formula; symmetry; system; experiment; method; remark; highest phonon wavenumber at q = 0 (without LO–TO splitting) [cm⁻¹]
rhombohedral PbTiN2; R-3m; -; -; PET-OMat-S (machine-learned potential); without LO-TO splitting; 506
trigonal WSTe; P-3m1; -0.75% (0001) biaxial strain; -; PBE+D3(BJ); without LO-TO splitting; 404
monoclinic Cd4SeSTe2; P2/m; -; -; MACE-MPA-0 (machine-learned potential); without LO-TO splitting; 152
TiGa3; Pm-3m; -; -; GGA-PBEsol; without LO-TO splitting; 250
trigonal Zn2SeTe; P3m1; -; -; LDA; without LO-TO splitting; 223
cubic LaAlO3; -; -; -; GGA-PBEsol; without LO-TO splitting; 683
orthorhombic In3B2AlSb6; C222; -; -; SevenNet-0 (machine-learned potential); "doubtful: it relaxed to a cell whose proportions differ from the given one's by over 8%; without LO-TO splitting"; 509
InVN2Cl2; Cm; -; -; LDA; without LO-TO splitting; 853
monoclinic Ni4Si3Ge; Pm; -; -; MACE-MPA-0 (machine-learned potential); without LO-TO splitting; 360
cubic CdF2; -; -; highest zone-centre phonon 315 cm⁻¹ (300 K, Raman scattering); GGA-PBE; without LO-TO splitting; 286
tetragonal HfZrSi2O8; I-4; -; HfZrSi2O8 (alloy, I41/amd): highest zone-centre phonon 1014 cm⁻¹ (Raman spectroscopy); GGA-PBE; without LO-TO splitting; 857
monoclinic NaLiY2Te4; Cm; -; -; SevenNet-l3i5 (machine-learned potential); without LO-TO splitting; 229
NaSb; Fd-3m; -; -; PET-OMat-S (machine-learned potential); without LO-TO splitting; 144
Ga3InSb4; P3m1; -; -; PET-MAD-S 1.6 (machine-learned potential); without LO-TO splitting; 217
orthorhombic WRuIrCo; Pmmm; [100] axis strained by +1.5%, remaining dimensions unchanged; -; MACE-MPA-0 (machine-learned potential); without LO-TO splitting; 193
zinc-blende CdS; -; 6 GPa; CdS (F-43m): highest zone-centre phonon 246 cm⁻¹ (film, 4.1 nm, 100 K, in situ resonant Raman); GGA-PBEsol; without LO-TO splitting; 270
rock-salt TiN; Fm-3m; +3.6% biaxial strain in the (001) plane; -; GGA-PBE; without LO-TO splitting; 536
SnGePb14; P-42m; -; -; GGA-PBE; without LO-TO splitting; 153
orthorhombic SnSiO4; Cmmm; -0.8% (100) biaxial strain; -; GGA-PBE; without LO-TO splitting; 817
tetragonal ScHfCu2; P4/mmm; +0.5% strain applied along the [100] axis; -; GGA-PBEsol; without LO-TO splitting; 220
trigonal SrMg2CO; P3m1; -0.8% (10-10) biaxial strain; -; SevenNet-0 (machine-learned potential); without LO-TO splitting; 538
AlAsO4; I-4; -; -; GGA-PBEsol; without LO-TO splitting; 949
rhombohedral ScInN2; R-3m; +2% (0001) biaxial strain; -; GGA-PBE; without LO-TO splitting; 540
tetragonal GeSi3; P-4m2; -; Si0.75Ge0.25 (diamond-type random alloy, Fd-3m): highest zone-centre phonon 502 cm⁻¹ (film, 300 K, Raman scattering); GFN1-xTB (tight binding); without LO-TO splitting; 436